Formula, Symmetry, Case, Method, Remark, Result, measured
YScAl₂N₄, "P4/mmm, tetragonal", -, HSE, -, lowest optical phonon at the zone centre (negative if imaginary) -229.1 cm⁻¹, -
Y₄Au₃Zn, "P4/mmm, tetragonal", -, PET-MAD-S 1.6 (machine-learned potential), -, formation energy -0.79 eV per atom, -
AlGe, "Cmc2₁, orthorhombic", -, GGA-PBEsol, -, volume 21.4 Å³ per atom, -
tungstenite (WS₂), "P6₃/mmc, hexagonal", under +4.5% shear between [0001] and [1-100], optB88-vdW, without LO-TO splitting, highest zone-center phonon frequency 431 cm⁻¹, "unstrained WS2 (P63/mmc): highest zone-centre phonon 438.3 cm⁻¹ (powder, 300 K, infrared reflectance)"